DFT results

cubic AlP | r2SCAN | highest zone-centre vibration of the computed cell: 438.4 cm⁻¹
Al4PAs2Sb [Pmm2] | MACE-MPA-0 (machine-learned potential) | volume: 24.0 Å³/atom
YIn3N4 [Pm-3m], C substituting for N (next to 4 In and 2 Y), 1 in 16 | MACE-MPA-0 (machine-learned potential) | substitution energy: 2.62 eV
TaNbC2 [P-6m2], (11-20) surface, 9.0 Å film | r2SCAN | work function: 3.92 eV
trigonal Hg3SeTe2 [P3m1], (11-20) facet, 9.1 Å thin film | LDA | ionization potential: 5.23 eV
tetragonal ordered Hf0.5Zr0.5O2 [I4_1/a], neutral Li interstitial defect (Li_i), 24-atom supercell | r2SCAN+rVV10 | net spin moment of the cell: 1 μB | largest spin moment on one atom: 0.162 μB
YInAlN3 [P3m1], Si substituting for N (next to 3 Al and 3 Y), 1 in 12 | r2SCAN (remark: doubtful: it includes the strain energy of another functional's geometry) | substitution energy: 5.37 eV
rhombohedral ordered GaTe0.5Se0.5 [R3m], 2D sheet, 1 ML | HSE06@PBE | calculated band gap: 1.92 eV [experiment: GaTe0.5Se0.5 (alloy, monoclinic, C2/m): band gap = 1.8 eV (nanostructure, photoluminescence)]
rock-salt InN [Fm-3m] | MACE-MPA-0 (machine-learned potential) | volume: 12.9 Å³/atom [experiment: InN (P63mc): volume = 15.39 Å³/atom (diffraction)]
Hf2ZrCN2 [Imm2], neutral Zr vacancy, 30-atom cell | PBEsol | density of states within about 0.4 eV of the Fermi level: 0.212 states/eV per atom
2H-WSSe [P63mc] | r2SCAN | electron effective mass: 0.51 m_e
rhombohedral Li2SbNbO6 [R-3], (11-20) facet, 10.3 Å thin film | MACE-MPA-0+D3(BJ) (machine-learned potential) | surface energy: 1.36 J/m2